{"formula": "LiVO2F2", "sg": "P21/m, No. 11", "xc": "r2SCAN+U", "theoretical Li capacity of the first oxidation plateau [mAh/g]": 105, "theoretical Li capacity of the first reduction plateau [mAh/g]": 63}
{"formula": "UAsN", "sg": "P4/nmm, No. 129", "xc": "DFT (r2SCAN)", "remark": "the crystal is unstable", "energy liberated by reaction with solid H2O [eV per molecule]": 1.28}
{"formula": "Ca2ZnH6", "sg": "Fm-3m, No. 225", "xc": "hybrid DFT (HSE06)", "calculated minimum vertical gap between the valence and conduction bands [eV]": 1.63}
{"formula": "orthorhombic magnesium tin nitride", "xc": "DFT (r2SCAN)", "net magnetic moment μ [μB per atom]": 0.00}
{"formula": "NaCuRu2O6", "sg": "C2/m", "xc": "r2SCAN+rVV10", "density [g cm⁻³]": 5.08, "signed distance to the hull of all other phases (positive above) [meV per atom]": 112, "cohesive energy per atom [eV per atom]": 4.72, "total density of states (TDOS) at EF [per eV per atom]": 0.31}
{"formula": "AgMnFeO4", "sg": "P2/c", "xc": "r2SCAN+U", "net magnetic moment μ [μB per atom]": 0.00}
{"formula": "lithium ruthenate", "sg": "C2/m, No. 12", "xc": "DFT (r2SCAN)", "formation energy [eV per atom]": -1.72}
{"formula": "HfCo3BeB", "sg": "P6/mmm, No. 191", "xc": "DFT (r2SCAN)", "atomic volume [Å^3/atom]": 10.5}
{"formula": "LiAuSe", "sg": "Cmme", "case": "no spin", "xc": "r2SCAN+rVV10", "calculated band gap [eV]": 1.90}
{"formula": "MnF3", "sg": "I4122", "xc": "r2SCAN+U", "formation energy [eV per atom]": -2.65, "measured": "MnF3 (C2/c): formation enthalpy = -1071 kJ/mol (298.15 K)"}
{"formula": "LaOs2B2", "sg": "Fddd, No. 70", "xc": "DFT-PBE", "atomic volume [Å^3/atom]": 15.5}
{"formula": "CsFe3O4", "sg": "I-42d, No. 122", "case": "transition: Néel", "xc": "r2SCAN+U fit to orders, Monte Carlo", "Néel temperature from energy mapping [K]": 407}
{"formula": "La2PoI2", "sg": "R-3m, No. 166", "xc": "r2SCAN+rVV10", "signed distance to the hull of all other phases (positive above) [meV per atom]": 24}
{"formula": "TaVO5", "sg": "Cmcm, No. 63", "xc": "DFT (r2SCAN)", "formation energy [eV per atom]": -2.83}
{"formula": "Ba2La3As4", "sg": "R-3m, No. 166", "xc": "DFT (r2SCAN)", "net magnetic moment μ [μB per atom]": 0.00}
{"formula": "Li4SiSe4", "sg": "I-42m, No. 121", "xc": "DFT (r2SCAN)", "net magnetic moment μ [μB per atom]": 0.00}
{"formula": "ScPtSi", "sg": "Pnma, No. 62", "xc": "DFT-PBE", "formation energy [eV per atom]": -1.19}
{"formula": "Ni2Ag15O3", "sg": "P-3m1, No. 164", "xc": "DFT-PBEsol", "density [g cm⁻³]": 10.01, "total density of states (TDOS) at EF [per eV per atom]": 0.37}
{"formula": "plutonium oxide chloride", "sg": "P4/nmm, No. 129", "xc": "DFT (r2SCAN)", "calculated band gap [eV]": 0.17}
{"formula": "caesium tetraiodoaluminate", "sg": "I41/a, No. 88", "xc": "DFT-PBE", "net magnetic moment μ [μB per atom]": 0.00}
{"formula": "La2NiInO6", "sg": "P-1, No. 2", "xc": "r2SCAN+U", "net magnetic moment μ [μB per atom]": 0.10}
{"formula": "Na3CaNi4O8", "sg": "C2/m, No. 12", "xc": "DFT (r2SCAN)", "formation energy [eV per atom]": -1.56}
{"formula": "CsTc3Te3", "sg": "P63/m, No. 176", "xc": "r2SCAN+rVV10", "signed distance to the hull of all other phases (positive above) [meV per atom]": 24, "total density of states (TDOS) at EF [per eV per atom]": 0.30}
{"formula": "MgWRu8", "sg": "Amm2, No. 38", "xc": "DFT (r2SCAN)", "formation energy [eV per atom]": 0.08}
{"formula": "YNiGe3", "sg": "Cmmm, No. 65", "xc": "the RPA on formation and cohesion (on PBEsol's orbitals)", "compound formation energy from RPA total energies [eV per atom]": -0.61}
{"formula": "Li2ZnGe", "sg": "P63/mmc, No. 194", "xc": "DFT-PBE", "net magnetic moment μ [μB per atom]": 0.00}
{"formula": "HgSe", "sg": "P6422", "xc": "DFT-PBE", "atomic volume [Å^3/atom]": 27.3, "measured": "HgSe (F-43m): volume = 27.98 Å³/atom (diffraction)"}
{"formula": "La4Cu2O4Se3", "sg": "Amm2, No. 38", "xc": "r2SCAN+rVV10", "formation energy [eV per atom]": -2.69}
{"formula": "rock-salt strontium monoxide", "case": "start: HSE06", "xc": "G0W0 from HSE06", "lowest direct QP gap from one-shot GW starting from HSE06 [eV]": 6.18, "G0W0 offset of the lowest direct gap above the band gap (HSE06 starting point) [eV]": 0.12, "measured": "smallest direct gap = 5.79 eV (at X, at an unstated temperature, by optical measurements, on a single crystal)"}
{"formula": "Mn2PtGa", "sg": "P4/mmm, No. 123", "xc": "DFT (r2SCAN)", "formation energy [eV per atom]": -0.53}
{"formula": "KMg4P3", "sg": "R-3m, No. 166", "xc": "LAK", "calculated minimum vertical gap between the valence and conduction bands [eV]": 2.40}
{"formula": "strontium hydride chloride", "sg": "P4/nmm, No. 129", "xc": "hybrid DFT (HSE06)", "formation energy [eV per atom]": -1.69}